DFT results

## Rb2Eu(CO3)2 (R-3m)
r2SCAN meta-GGA results
magnetization: 0.47 T

## orthorhombic AgAl3Au2CaY2 (Amm2)
r2SCAN meta-GGA results
resistivity × MFP, worst axis: 21.0 ×10⁻¹⁶ Ω m²

## orthorhombic CaGaIrSn (Amm2)
r2SCAN meta-GGA results
C44: 32.2 GPa
C55: 40.2 GPa
C66: 72.9 GPa

## Ba2SrZn9 (R-3m)
r2SCAN meta-GGA results
ε_2^inter(0.5 eV): 72
ε_2^inter(0.75 eV): 41
ε_2^inter(1 eV): 28
ε_2^inter(1.25 eV): 23
ε_2^inter(1.5 eV): 21
ε_2^inter(2 eV): 18

## cubic CuMgPdZn (F-43m)
r2SCAN meta-GGA results
bulk elastic modulus: 115 GPa

## Cs2RbPa2O7 (I4/mmm)
r2SCAN meta-GGA results
number of 5p electrons per cesium atom in filled states: 5.9
cesium 5p band centre (filled states only, Fermi level at zero): -6.86 eV
number of 4p electrons per rubidium atom in filled states: 5.9
rubidium 4p band centre (filled states only, Fermi level at zero): -8.99 eV
number of 6d electrons per protactinium atom in filled states: 1.7
protactinium 6d band centre (filled states only, Fermi level at zero): -2.58 eV

## Ho2(CO3)(OH)4 (P21/c)
r2SCAN+rVV10 shifted to the HSE06 gap results
remark: 4f levels left out
photon energy at which the direct absorption coefficient reaches 1 μm⁻¹: 7.13 eV
theoretical optical absorption onset relative to E_g: 0.15 eV
photon energy at which the direct absorption coefficient reaches 10 μm⁻¹: 7.73 eV
589 nm absorption coefficient due to k-conserving transitions: 0.00 per μm
maximum theoretical PV efficiency for a 0.5-micrometer-thick absorber (direct absorption only): 0.0 %

## orthorhombic copper indium sulfide (Pna21)
r2SCAN meta-GGA results
electron effective mass m*: 0.11 m_0
measured: CuInS2 (I-42d): electron mass = 0.16 m_e

## triclinic Rb2Co(H2P2O7)2·2H2O (P-1)
r2SCAN+U results
average volume of rubidium atoms by Bader partitioning: 27.0 Å³
average volume of cobalt atoms by Bader partitioning: 9.2 Å³
average volume of hydrogen atoms by Bader partitioning: 1.5 Å³
average volume of phosphorus atoms by Bader partitioning: 2.9 Å³
average volume of oxygen atoms by Bader partitioning: 17.2 Å³

## orthorhombic Ag2O2Pd (Immm)
r2SCAN meta-GGA results
a-axis hole effective mass: 0.32 m_0
effective hole mass parallel to b: 1.1 m_0
hole effective mass along the c axis: 13 m_0

## trigonal Si7Zr10 (P-31m)
r2SCAN meta-GGA results
average volume of zirconium atoms by Bader partitioning: 15.6 Å³
average volume of silicon atoms by Bader partitioning: 23.7 Å³

## orthorhombic Ag2Sc7Te2 (Imm2)
r2SCAN meta-GGA results
resistivity × MFP, worst axis: 97.5 ×10⁻¹⁶ Ω m²
spin polarisation of the current: 15 %